compound; symmetry; case; functional; remark; result; experimental value
YTl2BiSe3S; Pm; -; LDA; doubtful: it includes the strain energy of another functional's geometry; formation energy per atom -0.9 eV per atom; -
Hf3Co4Zn; R-3m; -; GAM; -; magnetic moment per atom 0.3 μB/atom; -
wurtzite BeSe; P63mc; +3% biaxial strain in the (11-20) plane; GGA-PBEsol; -; "E_strained − E_unstrained 15.03 meV per atom; avg. in-plane stress (+ = tension) 5.059 GPa"; -
Ta2NbRe; Fm-3m; -; PBEsol+DMFT; -; "largest paramagnetic-state d-shell local moment at long times 0.120 μ_B; largest instantaneous d-electron local moment 1.720 μ_B; quasiparticle mass renormalization 1.053"; -
LiNbO3-type ZnSnO3; R3c; -; r2SCANh; -; theoretical band-gap energy 3.0 eV; band gap 3.4 eV
ordered Mg0.75Zn0.25Te; R-3m; -; PET-MAD-S 1.6 (machine-learned potential); -; lowest q = 0 optical phonon frequency ν_opt (minus sign if imaginary) 25.05 cm⁻¹; -
MgZrCuZn; F-43m; -; HISS; -; B_0 96 GPa; -
Al5C3N; P63mc; -2% equibiaxial strain in (0001); HSE; -; theoretical band-gap energy 1.7 eV; unstrained Al5C3N (alloy, P63/mmc): band gap 2.2 eV
zirconium disulfide; R-3m; -; r2SCAN+D3(BJ); doubtful; κ_L along the c axis at 300 K 2.902 W/m·K; ZrS2 (P-3m1): thermal conductivity 2.22 W/(m K)
LiK2AgO2; I4/mmm; -; r2SCAN+D3(BJ); -; cell volume per atom 19 Å3/atom; -
CsRbO; F-43m; -; MS1; -; conduction-band effective mass 0.37 m₀; -
Cs2BaMg2S4; C2/m; -; GGA-PBEsol; -; "lowest q = 0 optical phonon frequency ν_opt (minus sign if imaginary) 37.85 cm⁻¹; ⟨ε_∞⟩ 4.066; n_avg (long-wavelength limit, mean over directions) 2.017"; -
NbMo5; P2/m; -; HSE12s; -; theoretical band-gap energy 0.0 eV; -
NbRuPd; P63/mmc; -; MACE-MPA-0 (machine-learned potential); -; "C44 47.00 GPa; ν_H 0.387; longitudinal sound velocity v_l (polycrystalline) 5.616 km s⁻¹; v_t (polycrystal) 2.413 km s⁻¹; elastic Debye temperature θ_D 326.8 K"; -
Be2Hg2Zn3Te7; R3m; -; AM05; doubtful: it includes the strain energy of another functional's geometry; formation energy per atom -0.3 eV per atom; -
MgHg4SeTe4; R3m; -; LDA; doubtful: it includes the strain energy of another functional's geometry; formation energy per atom -0.3 eV per atom; -
RbNaZnO2; I4mm; -; r²SCAN; -; cell volume per atom 20 Å3/atom; -
AlAsO4; I-4; on the lattice of AlPO4; r²SCAN; -; B_0 30 GPa; unstrained AlAsO4 (low-quartz type, P3121): bulk modulus 36 GPa (single crystal, single-crystal X-ray diffraction in diamond-anvil cell)
Pb3SnSe3S; Cm; -; r²SCAN; doubtful: the cells may differ in a second way, such as a distortion that only some of them made, so their differences needn't come from the stated change; conduction-band effective mass 0.16 m₀; -
KSr2O6I; R-3; +0.75% equibiaxial strain in (11-20); r²SCAN; -; "lowest q = 0 optical phonon frequency ν_opt (minus sign if imaginary) 82.24 cm⁻¹; ⟨ε_∞⟩ 3.067; n_avg (long-wavelength limit, mean over directions) 1.751"; -
NbS2IBr; P-1; -; HSE06+D3(BJ); -; conduction-band effective mass 0.97 m₀; -
Ta8CuRuRh2; I4/mmm; -; GGA-PBEsol; -; lowest q = 0 optical phonon frequency ν_opt (minus sign if imaginary) 27.29 cm⁻¹; -
hexagonal molybdenum phosphide; -; +4.5% shear deformation between [0001] and [11-20]; PET-MAD-S 1.6 (machine-learned potential); -; lowest q = 0 optical phonon frequency ν_opt (minus sign if imaginary) 317.4 cm⁻¹; -
AgCuAl6; Fm-3m; -; r²SCAN; -; room-temperature resistivity 6 μΩ·cm; -
ZrIrCoAl; F-43m; -; rev-vdW-DF2; -; magnetic moment per atom 0.3 μB/atom; -
MgZnO2; R-3m; +1.8% shear strain between [0001] and [11-20]; r²SCAN; -; "mean nearest-neighbour distance 2.096 angstrom; minimum first-shell distance around Zn 2.118 angstrom; maximum distance from Zn to its first-shell neighbors 2.164 angstrom"; -
TiRuIr6; P4/mmm; -; SCAN; -; cell volume per atom 14 Å3/atom; -
Ti2IrSi3; P4/mmm; in the Ru2IrSi3 lattice; MS2; -; density of states within about 0.2 eV of the Fermi energy 0.877 states/eV per atom; -
Sn2Si3C4Ge; R3m; -; MS-PBEl; -; formation energy per atom 0.5 eV per atom; -
NiCd3O4; Pmmm; -; GGA-PBEsol; -; magnetic moment per atom 0.0 μB/atom; -
Lu6SeS12; R-3; -; GGA-PBEsol; -; formation energy per atom -1.5 eV per atom; -
In6PAs5; C222; -; PET-OMAD-S (machine-learned potential); -; "modulus of rigidity (Hill average) 26.37 GPa; E_Hill 68.29 GPa; ν_H 0.295; empirical Vickers hardness estimate 3.982 GPa; longitudinal sound velocity v_l (polycrystalline) 4.075 km s⁻¹; v_t (polycrystal) 2.199 km s⁻¹"; -